First-principles data

Os₂YbSi₂ in I4/mmm, (001) surface, terminated by a half-occupied layer of Yb over Si | r²SCAN | work function 2.53 eV
C₄₅H₂₇EuO₆ in P1, (011̄) surface, terminated by H over H (out of H₂C), 2 C (out of 3 C), H, 2 C, H₂C (out of H₃C) and 2 C | r2SCAN+rVV10 | work function 4.30 eV
Ga₃PdMg₃ in C2/m, (100) surface, terminated by a half-occupied layer of Mg over Pd | r²SCAN | work function 3.91 eV
IrF₃ in R3̄c, (0001) surface, terminated by a half-occupied layer of Ir over 3 F | r²SCAN | work function 7.10 eV
Cu2GaAl3 in P-4m2, (100) surface, ending in CuGaAl over CuAl2 | r²SCAN | work function 4.63 eV
Sc₂YTe₄ in C2/m, (201̄) surface, terminated by Te over Sc | r2SCAN+rVV10 | work function 4.01 eV
AgYSb₂ in P4/nmm, (001) surface, terminated by Y over Sb | r²SCAN | work function 2.83 eV
Bi₃TeS₂ in P3̄m1, (0001) surface, terminated by S over Bi | r2SCAN+rVV10 | work function 5.24 eV
cubic V₃Si, (110) surface, terminated by a half-occupied layer of V over V and Si | r²SCAN | work function 3.94 eV [experimental value: V3Si (A15 (beta-tungsten structure), Pm-3n): work function 4.4 eV ((001) face, previous measurement quoted)]
Sc2AsS in R-3m, (0001) surface, ending in half a plane of S over Sc | r²SCAN | work function 4.41 eV
Zn₉Ag₂Y₃ in Immm, (011) surface, terminated by a half-occupied layer of Zn over Zn and YAgZn | r²SCAN | work function 4.04 eV
Fe₂TmSi₂ in I4/mmm, (101) surface, terminated by a half-occupied layer of Tm over Fe | r²SCAN | work function 3.40 eV